With hybrid DFT (HSE06), we obtain for Sr2PdO3 [Immm] a volume per atom of 15 Å³/atom. Experimentally, it has a volume of 15.10 Å³/atom (diffraction).

With DFT-PBE, we obtain for Lu2Pd2Pb [P4/mbm] a volume per atom of 22 Å³/atom. In the lab, it shows a volume of 21.07 Å³/atom (diffraction).

With hybrid DFT (HSE06), we obtain for BiMgBaF [P4/nmm] a volume per atom of 27 Å³/atom.

Calculations on FePbSr2O6 [I4/m] with r²SCAN+U yield a volume per atom of 13 Å³/atom.

Calculations on PbRbSb [Imm2] with r²SCAN+rVV10 yield a volume per atom of 38 Å³/atom.

With DFT (r2SCAN), we obtain for Pd3NaO4 [Pm-3n] a volume per atom of 11 Å³/atom.

Calculations on FeNaO2 [R3] with r²SCAN+U yield a volume per atom of 16 Å³/atom. Experimentally, FeNaO2 (Pna21) has a volume of 13.60 Å³/atom (diffraction).

Calculations on CaFeSiO4 [Imma] with r²SCAN+U yield a volume per atom of 11 Å³/atom.

Calculations on Sm4Cs2O7 [R32] with DFT (r2SCAN) yield a volume per atom of 27 Å³/atom.

Calculations on FePO4 [Cmcm] with hybrid DFT (HSE06) yield a volume per atom of 11 Å³/atom. As measured, FePO4 (P3121) has a volume of 13.62 Å³/atom (173 K, diffraction).

Calculations on TaAgO3 [R3c] with DFT-PBE yield a volume per atom of 12 Å³/atom. In experiments on it, the volume is 12.10 Å³/atom (diffraction).

With DFT (r2SCAN), we obtain for Al3Rh4Sc [Im-3m] a volume per atom of 14 Å³/atom.

With DFT (r2SCAN), we obtain for Cs2HgSe2O6 [R-3m] a volume per atom of 19 Å³/atom.

With DFT (r2SCAN), we obtain for CrRbSe2 [R-3m] a volume per atom of 25 Å³/atom.

With r²SCAN+rVV10, we obtain for BrCl [P-1] a volume per atom of 29 Å³/atom.

With DFT-PBE, we obtain for trigonal Cs3Sb2Cl9 [P-3m1] a volume per atom of 36 Å³/atom. Measurements on Cs3Sb2Cl9 (P321) find a volume of 33.68 Å³/atom (diffraction).

With r²SCAN+rVV10, we obtain for PtRb2S5 [P21/m] a volume per atom of 26 Å³/atom.

Calculations on NaSr4As2Te [I4/mcm] with DFT-PBE yield a volume per atom of 34 Å³/atom.

Calculations on Sr2CoNbO6 [Fm-3m] with r²SCAN+U yield a volume per atom of 12 Å³/atom.

Calculations on PuB2 [P6/mmm] with DFT (r2SCAN) yield a volume per atom of 12 Å³/atom. When it is measured, the volume is 11.38 Å³/atom (diffraction).

With DFT (r2SCAN), we obtain for CaMgPO4F [C2/c] a volume per atom of 11 Å³/atom.

With DFT-PBE, we obtain for TaO [Pm-3m] a volume per atom of 13 Å³/atom. Experiment gives TaO (Fm-3m) a volume of 10.81 Å³/atom (diffraction).

With r²SCAN+rVV10, we obtain for SnRb2As2 [Ibam] a volume per atom of 36 Å³/atom. Experimentally, it has a volume of 36.15 Å³/atom (diffraction).

Calculations on Co2MnCa2Ge5 [Ibam] with DFT (r2SCAN) yield a volume per atom of 17 Å³/atom.

Calculations on Re2Mo3Nb3 [R32] with DFT (r2SCAN) yield a volume per atom of 16 Å³/atom.

With DFT (r2SCAN), we obtain for Mo2YKO8 [P422] a volume per atom of 14 Å³/atom.

Calculations on Ti4VS5 [P-6m2] (no spin) with DFT (r2SCAN) yield a volume per atom of 14 Å³/atom.

With DFT (r2SCAN), we obtain for FeLi2OSe [I4/mmm] a volume per atom of 13 Å³/atom.

Calculations on PdTa2Se5 [C2/m] with DFT (r2SCAN) yield a volume per atom of 22 Å³/atom.

With DFT (r2SCAN), we obtain for Pd2AsSe3 [P21] a volume per atom of 20 Å³/atom.

Calculations on AgRbS [Cmcm] with DFT-PBE yield a volume per atom of 39 Å³/atom.

With DFT (r2SCAN), we obtain for Mn3As [Cmcm] a volume per atom of 15 Å³/atom.